First-principles data

Sr2AgSb (R-3m) | DFT-r2SCAN | atomic volume 31 Å³ per atom
InCdF2Cl (P4mm) | rVV10 | atomic volume 23 Å³ per atom
NiZrO3 (R-3) | DFT-r2SCAN | atomic volume 11 Å³ per atom
YNi2 (Fd-3m) | DFT-r2SCAN | atomic volume 15 Å³ per atom [measured: volume 15.26 Å³/atom (diffraction)]
B2PSb (R3m), +1.5% biaxial strain in the (11-20) plane | PET-OMat-S (machine-learned potential) | atomic volume 15 Å³ per atom
Ti5Pb (P2/m) | PET-OMAD-S (machine-learned potential) | atomic volume 18 Å³ per atom
Ag2HgGeTe4 (I-42m) | DFT-r2SCAN | atomic volume 32 Å³ per atom
akimotoite (magnesium metasilicate) (R-3) | PET-MAD-S 1.6 (machine-learned potential) | atomic volume 9 Å³ per atom [measured: volume 8.75 Å³/atom (diffraction)]
Nb3Mo3AlSn (R3) | OFR2 | atomic volume 17 Å³ per atom
Cd3ZnTe4 (I-42m) | MACE-MPA-0 (machine-learned potential) | atomic volume 35 Å³ per atom
ZrNbC (R3m) | DFT (LDA) | atomic volume 15 Å³ per atom
ZrSe2 (zirconium diselenide) (R-3m), at a pressure of 2 GPa | CHGNet 0.3.0+D3(BJ) (machine-learned potential) | atomic volume 24 Å³ per atom